Crystal & Space group & Theory & Volume [Å³ per atom] & expt. \\
\hline
tetragonal perovskite potassium niobate & - & OFR2 & 12.8 & volume = 12.98 Å³/atom (diffraction) \\
trigonal Hg1 Pb3 S2 Te2 & P3m1 & PET-OMat-S (machine-learned potential) & 38.8 & - \\